formula  space group  system  method  calculated E_gap [eV]  observed
Sr3As4  Fdd2  -  r2SCAN  0.86  -
Sr6AlInN6  P-6  -  B3LYP  1.84  -
alpha-copper indium diselenide  -  (110) face, 8.3 Å thick film  PBE  0.61  bulk CuInSe2 (chalcopyrite, I-42d): band gap 1.0 eV (298 K)
Ga3PAsSb  Imm2  (100) face, 4.0 Å thick film  HSEsol  1.63  -
orthorhombic ZnGeN2  Pna21  (100) surface, 5.5 Å film  HSE06@PBE  2.70  bulk ZnGeN2 (Pna21): band gap 3.2 eV (powder, diffuse reflectance at room temperature)
SnGe2O6  C2  -  vdW-DF  2.08  -
cubic strontium chloride  -  (110) face, 22.0 Å thick film  HSE06@PBE  5.87  bulk SrCl2 (Fm-3m): band gap 7.5 eV (Cl K and L2)
SbVC2  R3m  two-dimensional structure, layer count 1  LDA  0.59  -
BN  P-6m2  sheet, 1 layer  SCAN  5.23  BN (P-6m2): optical gap 5.83 eV (film, 1 layer, UV-vis absorption)
Sn2ZrPtTe2S2Se4  -  two-dimensional structure  PBEsol  0.25  -
Hf3CN2  P-3m1  (10-10) face, 5.6 Å thick film  PBEsol  0.00  -
WN2 (tungsten dinitride)  P63/mmc  (11-20) face, 7.3 Å thick film  PBE  0.00  -